compound; symmetry; case; functional; remark; result; measured
CoNi7Si4; P-3m1; at 20 GPa; PBE; -; DOS near EF (about ±0.4 eV) 0.523 states/eV per atom; -
Rh5B4; P63/mmc; +2.4% biaxial strain in the (10-10) plane, other dimensions held; PBEsol; doubtful; DOS near EF (about ±0.4 eV) 0.348 states/eV per atom; -
beta-Fe2O5P; I41/amd; uniaxial strain ∥ [110]: -1%; r2SCAN; -; "DOS near EF (about ±0.4 eV) 0.132 states/eV per atom; maximum site-projected spin moment 3.897 μB; E_strained − E_unstrained 0.780 meV/atom; uniaxial stress (+ tensile, − compressive) -2.092 GPa"; unstrained Fe2O5P (Pnma): ordered moment = 4.22 μB (for Fe, the larger of two iron sites, at 12.1 K)
InNaO; P4/mmm; -; r2SCAN; -; DOS near EF (about ±0.4 eV) 0.226 states/eV per atom; -
CsK2; P63/mmc; -1% biaxial strain in the (0001) plane; LDA; -; "DOS near EF (about ±0.4 eV) 0.836 states/eV per atom; direction-averaged in-plane stress σip (positive for tension) -0.082 GPa"; -
CoFe2Ni; P4mm; +4.5% strain along the [110] axis, no transverse cell relaxation; PBEsol; -; "DOS near EF (about ±0.4 eV) 1.049 states/eV per atom; spin polarization near EF -67.00 %; maximum site-projected spin moment 2.749 μB; E_strained − E_unstrained 22.73 meV/atom; uniaxial stress (+ tensile, − compressive) 14.19 GPa"; -
Al3C5Ta3; P63/mmc; external pressure of 20 GPa; LAK; -; DOS near EF (about ±0.4 eV) 0.210 states/eV per atom; -
indium metal (In); R-3m; -; r2SCAN; -; "DOS near EF (about ±0.4 eV) 0.405 states/eV per atom; maximum phonon frequency at Γ (simulation cell) 135.9 cm-1"; -
Al3C4Ta2; P63/mmc; -; r2SCAN; -; DOS near EF (about ±0.4 eV) 0.125 states/eV per atom; -
MoS8TaW2; P-6m2; +1% (0001) biaxial strain; r2SCAN+rVV10; -; DOS near EF (about ±0.4 eV) 0.167 states/eV per atom; -
α-pentatantalum trisilicide; I4/mcm; +1% (110) biaxial strain; PBE; -; DOS near EF (about ±0.4 eV) 0.371 states/eV per atom; -
ReSe8W3; P-6m2; external pressure of 4.5 GPa; r2SCAN; doubtful: the average over energy may be far from the value at the Fermi level itself, and can even change the other way; DOS near EF (about ±0.4 eV) 0.229 states/eV per atom; -
BiGeSbTe4; C2/m; -; r2SCAN; doubtful: the average over energy may be far from the value at the Fermi level itself, and can even change the other way; DOS near EF (about ±0.4 eV) 0.394 states/eV per atom; -
S6Se2Sn3V; P2/m; -; PBE+D3(BJ); -; "DOS near EF (about ±0.4 eV) 0.352 states/eV per atom; spin polarization near EF 49.62 %; maximum site-projected spin moment 0.847 μB"; -
triiron carbide (Fe3C); Pnma; -2.4% equibiaxial strain in (001), other strain components zero; revPBE; -; "DOS near EF (about ±0.4 eV) 0.876 states/eV per atom; spin polarization near EF -7.37 %; maximum site-projected spin moment 1.854 μB"; -
BaO6PbRu2; P4/nbm; -; LAK; -; "DOS near EF (about ±0.4 eV) 0.296 states/eV per atom; spin polarization near EF -65.82 %; maximum site-projected spin moment 1.420 μB"; -
NaSn5; P-421m; -; WC; -; DOS near EF (about ±0.4 eV) 0.248 states/eV per atom; -
C2GePb3; P3m1; -; LDA; -; DOS near EF (about ±0.4 eV) 0.229 states/eV per atom; -
HfZr2N3; P-3m1; +2% biaxial strain in the (0001) plane; vdW-DF; -; DOS near EF (about ±0.4 eV) 0.331 states/eV per atom; -
NbO8Zr3; P4/mmm; external pressure of 4.5 GPa; LDA; doubtful; DOS near EF (about ±0.4 eV) 0.274 states/eV per atom; -
HfRu6Si4Sr; P6/mmm; -; revTPSS; -; DOS near EF (about ±0.4 eV) 0.830 states/eV per atom; -
W3SnSSe7; P3m1; -; LDA; -; DOS near EF (about ±0.4 eV) 0.169 states/eV per atom; -
Zr2NbCN2; Pm; -; PBEsol; -; DOS near EF (about ±0.4 eV) 0.511 states/eV per atom; -
sodium nickelate (NaNiO2); Cmcm; collinear AFM, moments changing sign from one (001) plane to the next; PBEsol; doubtful: the average over energy may be far from the value at the Fermi level itself, and can even change the other way; DOS near EF (about ±0.4 eV) 0.340 states/eV per atom; -